- Tl2MoBr5I (space group I4mm, no. 107): r2SCAN E_f -0.92 eV per atom
- Ti2VNi3 (space group R-3m, no. 166), [1-100] axis strained uniaxially by -1%: r2SCAN volume per atom 12.8 Å3/atom
- MgCrMn2B4 (space group Pmmm, no. 47): r2SCAN volume per atom 9.0 Å3/atom
- Ga3B3As4Sb2 (space group P3m1), -1.2% biaxial strain in the (0001) plane: GAM volume per atom 20.3 Å3/atom
- Li2MgSnTe4 (space group I-4, no. 82): WC elastic modulus C33 35.08 GPa, elastic modulus C44 12.70 GPa, Poisson's ratio (Voigt–Reuss–Hill average) 0.348, polycrystalline longitudinal sound velocity 2.961 km/s, transverse elastic wave velocity in the polycrystal 1.429 km/s, Debye characteristic temperature from elastic data 149.4 K
- PbCd3Se2S2 (space group P1, no. 1), P1 configuration, 68% heteroatomic pairs: SevenNet-l3i5 (machine-learned potential) transverse elastic wave velocity in the polycrystal 1.218 km/s, Debye characteristic temperature from elastic data 132.5 K
- Co3NiCu2 (space group P4mm, no. 99), ε_biax = +0.5% in the (001) plane: r2SCAN computed bandgap energy 0.00 eV
- La3Pd2Ge4 (space group C2/m), -1% uniaxial strain along [010]: r2SCAN longest La bond length in the first coordination shell 3.398 angstrom, average transverse strain 0.406 %
- Ba2NiN2 (space group I4/mmm): PBEsol volume per atom 20.9 Å3/atom
- AlB2-type TaB2: r2SCAN E_f -0.66 eV per atom [measured: formation enthalpy = -50 kcal/mol (298 K)]
- Zn2PN3 (space group Cmc21, no. 36): DSH computed smallest valence-to-conduction band gap at the same k-point 5.530 eV
- CdSn5Te6 (space group C2/m, no. 12), ε_biax = +3% in the (001) plane: r2SCAN computed bandgap energy 0.00 eV
- LaYIr2Zn (space group Pmmn, no. 59), at 4.5 GPa: PET-OMat-S (machine-learned potential) volume per atom 20.5 Å3/atom
- Fe4Pt5Ni (space group P4/mmm): PET-OMat-S (machine-learned potential) E_f -0.21 eV per atom
- LaNi12B6 (space group R-3m, no. 166): r2SCAN volume per atom 10.1 Å3/atom [measured: LaNi12B6 (Cmc21): volume = 10.37 Å³/atom (diffraction)]
- SnGeTe4, 2D form: r2SCAN mean nearest-neighbor separation 2.853 angstrom, vertical distance between the top and bottom atoms 3.521 angstrom, unit-cell parameter a 3.947 angstrom, cell parameter along the b axis 6.987 angstrom, mean distance between the tellurium site and the 3 closest atoms 2.882 angstrom
- InB3NP3 (space group Pm), at 9 GPa: r2SCAN (remark: doubtful) refractive index at a wavelength of 589 nm 3.001, extinction coefficient k at 589 nm 1.579
- Ti5Fe4Au (space group P4/mmm, no. 123): PBEsol average DOS within approximately ±0.2 eV of the Fermi level 0.500 states/eV per atom
- rock-salt CdTe (space group Fm-3m, no. 225), [001] axis strained uniaxially by +1.6%: WC average DOS within approximately ±0.2 eV of the Fermi level 0.492 states/eV per atom, mean Fermi velocity ⟨vF⟩ 5.559 10⁵ m/s
- In2CO (space group R-3m, no. 166), ε_biax = +1.6% in the (0001) plane, all other strains zero: r2SCAN average DOS within approximately ±0.2 eV of the Fermi level 0.102 states/eV per atom, energy difference ΔE with respect to the unstrained lattice 6.944 meV/atom, mean biaxial stress (tension positive) 4.801 GPa
- HgScAu (space group P-62m): HISS elastic modulus C33 115.0 GPa, elastic modulus C44 41.29 GPa, Poisson's ratio (Voigt–Reuss–Hill average) 0.330, polycrystalline longitudinal sound velocity 3.582 km/s, transverse elastic wave velocity in the polycrystal 1.803 km/s, Debye characteristic temperature from elastic data 221.5 K
- Pt5Cu (space group P-62m, no. 189): r2SCAN volume per atom 14.9 Å3/atom
- CrIr5 (space group Cmmm, no. 65), magnetic moments in a 120° spiral: LDA magnetic moment 0.00 μB/atom
- C28H26Ge2 (space group P-1): PBEsol+D3(BJ) computed bandgap energy 0.99 eV